r2SCAN predicts that cubic calcium zirconate in Pm-3m, cubic has a mean electron effective mass of 0.53 electron masses.
PBEsol predicts that Pd6AlBi in P4/mmm, tetragonal (uniaxial strain ε = -1.5% along [001]) (remark: doubtful) has a density of states within about 0.2 eV of the Fermi level of 0.312 states/eV per atom.
PET-OMat-S (machine-learned potential) predicts that rock salt scandium arsenide in Fm-3m, cubic (remark: without LO-TO splitting) has a highest zone-center phonon frequency of 218 cm⁻¹.
TPSS predicts that Pt5Te4 in P2_1/c, monoclinic has a density of states within about 0.4 eV of the Fermi level of 0.371 states/eV per atom.
PBE predicts that ZnGeTi2O6 in R3, rhombohedral (biaxially strained by -1% in the (0001) plane) has a hole mass (harmonic mean over directions) of 4.412 m_e, an energy relative to the unstrained cell of 1.793 meV/atom and a mean in-plane stress, positive in tension of -2.542 GPa.
PBEsol predicts that NbMo in Pm-3m, cubic has a density of 9.618 g/cm³, a mean distance to the nearest neighbour of 2.767 Å, a lattice constant a of 3.195 Å and a shortest distance from Mo to another atom of 2.767 Å.
PBEsol gives InAuO in Cmme, orthorhombic a volume of 20 Å³ per atom.
PBE+U predicts that CsFeMo2O8 in P-3m1 has a net magnetic moment of 0.4 μB per atom.
r2SCAN gives CdPbSeTe in Pmm2 a calculated smallest direct gap of 1.674 eV.
SevenNet-0 (machine-learned potential) gives Ba3ZrHf2O9 in P4/mmm, tetragonal a bulk modulus of 159 GPa.
revPBE gives HfZrNbN3 in I4mm, tetragonal a density of states within about 0.2 eV of the Fermi level of 0.359 states/eV per atom.
GFN1-xTB (tight binding) predicts that zirconium triselenide in P2_1/m, monoclinic (remark: doubtful: the gap is so narrow that the bands may be crossed or inverted) has a calculated smallest direct gap of 0.492 eV.
HSE06 predicts that a two-dimensional crystal of Sn3PbS2Se2 (remark: doubtful) has an ionization potential of 4.4 eV.
PBEsol gives Ba2MnFeO6 in P4/mmm, tetragonal (uniaxial strain ε = -0.8% along [100]) a net magnetic moment of 0.7 μB per atom.
MACE-MPA-0 (machine-learned potential) predicts that Hg5S4Te in I-4m2 (+1% biaxial strain in the (100) plane) has a volume of 29 Å³ per atom.
PBEsol gives Ni3Fe in R-3m (-0.5% biaxial strain in the (11-20) plane) a net magnetic moment of 1.1 μB per atom. As measured, unstrained Ni3Fe (Pm-3m) has a saturation moment per atom of 1.183 μB (magnetic induction).
PBEsol gives Ag2NiSn in Pm (+2.25% biaxial strain in the (001) plane, other dimensions held) a mean distance to the nearest neighbour of 2.705 Å, a shortest distance from Sn to its first shell of neighbours of 2.641 Å and a longest distance from Sn to its first shell of neighbours of 3.060 Å.
revPBE predicts that rutile titanium dioxide in P4_2/mnm, tetragonal has an energy relative to the P6222 structure of 37.83 meV/atom.
PBE predicts that ordered In0.5Ga0.25Al0.25N in P3m1, trigonal ((11-20) in-plane biaxial strain of +1.5%, no out-of-plane cell relaxation) has a mean distance to the nearest neighbour of 2.011 Å, a shortest distance from In to its first shell of neighbours of 2.138 Å and a longest distance from In to its first shell of neighbours of 2.237 Å.
PET-OMAD-S (machine-learned potential) gives Sn2GeSi in Pmm2 (+0.75% biaxial strain in the (100) plane) a volume of 28 Å³ per atom.
revPBE+D3(BJ) gives InPbTe2 in P4/mmm, tetragonal a volume of 31 Å³ per atom.
HSE06@PBE predicts that rhodium trifluoride in R-3c, rhombohedral has a calculated band gap of 2.6 eV.
CHGNet 0.3.0 (machine-learned potential) predicts that LaCoAl4 in Pmma, orthorhombic (uniaxial strain ε = -0.8% along [001]) has an energy relative to the unstrained cell of 0.156 meV/atom and a uniaxial stress, positive in tension of -0.299 GPa.
PBE predicts that ordered Zr0.5Ti0.5O2 in Cmmm, orthorhombic has a lattice constant a of 6.708 Å, a lattice constant b of 6.779 Å, a lattice constant c of 3.133 Å, a density of 4.734 g/cm³, a mean distance to the nearest neighbour of 2.006 Å and a shortest distance from O to its first shell of neighbours of 1.977 Å. When Zr0.5Ti0.5O2 (orthorhombic, Pbcn) is measured, the density is 5.15 g/cm³ (theoretical density from unit cell).
revPBE predicts that PbGe in F-43m (+2.25% biaxial strain in the (110) plane) has a density of states within about 0.2 eV of the Fermi level of 0.216 states/eV per atom and a mean Fermi velocity of 7.340 10⁵ m/s.
PBEsol predicts that Be2YN2Cl in P-6m2, hexagonal (biaxially strained by -0.8% in the (0001) plane) has a mean electron effective mass of 0.98 electron masses.
PBE predicts that Nb3Al3C5 in P63/mmc (remark: doubtful: it includes the strain energy of another functional's geometry) has a formation energy of -0.3 eV per atom.
LAK predicts that Sn3Ge2Si in Cm has a formation energy of 0.1 eV per atom.
GFN1-xTB (tight binding) gives SnSi5C6 in P3m1, trigonal (uniaxial strain ε = +1.6% along [0001]) a mean electron effective mass of 0.81 electron masses.
PBEsol gives Chevrel-phase LiMo6Se8 (uniaxial strain ε = +3% along [1-100]) a volume of 20 Å³ per atom.
vdW-DF2 predicts that a two-dimensional crystal of ordered In0.75Ga0.25Se0.75S0.25 (isotropic in-plane strain of +1.2%) (remark: doubtful) has an ionization potential of 6.0 eV.
PBEsol predicts that a two-dimensional crystal of MoVS4 (uniaxial strain εyy = +0.8%, y in-plane and ⊥ shortest lattice vector) has a transverse strain in the plane of -0.190 %.